DFT results

| Compound | Symmetry | System | Functional | Remark | Computed band gap [eV] | experiment |
|---|---|---|---|---|---|---|
| GaBP2 | P3m1 | - | GW (G0W0@PBE) | - | 1.04 | - |
| Li2TaNbO6 | C2 | - | HSE06@PBE | - | 5.69 | - |
| Tl2BiSbTe4 | C2/m | +1.5% uniaxial strain along [100] | GGA-PBE | - | 0.31 | - |
| MoReS₄ | #12 | uniaxial [001] strain of +2%, laterally clamped | r²SCAN+D3(BJ) | - | 0.00 | - |
| willemite-II Si₃N₄ | - | - | HSE | - | 5.44 | Si3N4 (amorphous): band gap = 5.0 eV (298 K) |
| Sc₂InGaN₄ | #10 | - | B3LYP | - | 3.21 | - |
| In3GaP4 | P-43m | - | PW91 | - | 0.59 | In0.75Ga0.25P (P63mc): band gap = 1.6 eV (nanostructure, 10 K, photoluminescence assigned to band-to-band emission) |
| Fe₂Co | #139 | - | r²SCAN | not the ground state | 0.00 | - |
| Sr₂MgReO₆ | #225 | [001]–[110] shear strain: +2.4% | GGA-PBE | - | 0.00 | - |
| Pb₂ZrHfO₆ | #123 | - | GGA-PBEsol | - | 2.26 | - |
| RuFeTe₄ | #10 | under uniaxial strain of +2% in the [010] direction | HSE | - | 1.12 | - |
| YScGa₂N₄ | #8 | P = 9 GPa | HSE | - | 2.55 | - |
| TaWS₂Se₂ | #156 | - | rSCAN | - | 0.00 | - |
| W₂C | #58 | - | r²SCAN | - | 0.00 | W2C (orthorhombic, Pbcn): band gap = 0 eV (metallic, no gap) |
| PtCoB₂ | #119 | - | r²SCAN | - | 0.00 | - |
| HfZr₄CN₄ | #166 | under uniaxial strain of +4.5% in the [0001] direction | DFT-LDA | - | 0.00 | - |